Simulation summary

Al4TeSeS2, sheet; r2SCAN (remark: doubtful); CBM depth below vacuum: 3.78 eV
AlGa<sub>3</sub>O<sub>6</sub> (space group Cm, monoclinic); PBE; m<sub>e</sub>*: 0.26 m₀
ScBi2GaO6 (space group R-3); MACE-MPA-0 (machine-learned potential); bulk elastic modulus: 96 GPa
Al<sub>2</sub>AsGa<sub>2</sub>P<sub>3</sub> (space group Pm, monoclinic), 2 GPa; PBEsol (remark: doubtful); m<sub>e</sub>*: 0.30 m₀
AuCoCu<sub>2</sub>Sn<sub>4</sub> (space group P3m1, trigonal), 4.5 GPa; PBEsol; DOS near E<sub>F</sub> (about ±0.2 eV): 0.408 states/eV per atom
AlGaN<sub>2</sub> (space group P3m1, trigonal), ordering with P3m1 symmetry, 17% of pairs unlike; PBEsol; density ρ: 4.742 g/cc; average distance from each atom to its closest neighbor: 1.912 Å; unit-cell parameter a: 3.147 Å; c-axis length: 15.27 Å
Cl<sub>2</sub>OTeTi<sub>2</sub> (space group Pmm2, orthorhombic); rev-vdW-DF2; formation energy from the elements: -1.62 eV atom⁻¹
cubic LaAlO3 (space group Pm-3m), +3.38% shear strain between [001] and [110]; PBEsol (remark: doubtful); directionally averaged hole effective mass (harmonic mean): 0.919 m₀
Al<sub>3</sub>GaO<sub>6</sub> (space group R3, rhombohedral), 8 GPa; GW (G0W0 from PBE); computed band gap: 7.79 eV; vs expt.: Al3GaO6 (alloy, R-3c): band gap = 7.88 eV (film, XPS energy-loss onset)
KLa<sub>2</sub>RbTe<sub>4</sub> (space group C2/m, monoclinic), uniaxially strained by +0.5% along [001]; PBE; unit-cell parameter a: 16.98 Å; lattice constant b: 4.732 Å; c-axis length: 8.246 Å; density ρ: 4.638 g/cc; average distance from each atom to its closest neighbor: 3.351 Å; shortest K–X distance (X in the first shell): 3.632 Å
TaZrN2 (space group P-6); TPSS; DOS near E<sub>F</sub> (about ±0.4 eV): 0.355 states/eV per atom
Zn3SiO5 (space group R3m); PBE; volume: 11.8 Å^3/atom
nickel (space group Fm-3m, cubic); revPBE; volume: 11.1 Å^3/atom; vs expt.: volume = 10.94 Å³/atom (293 K, diffraction)
Cs2TeSe2 (space group Cmc21), +1.6% uniaxial strain along [010], other dimensions held; GLLB-SC; computed minimum vertical band gap: 1.846 eV
KO<sub>6</sub>ScZr<sub>2</sub> (space group Amm2, orthorhombic); mBJ; computed band gap: 4.43 eV
Ru4GeSi3 (space group R3); PET-MAD-S 1.6 (machine-learned potential); formation energy from the elements: -0.55 eV atom⁻¹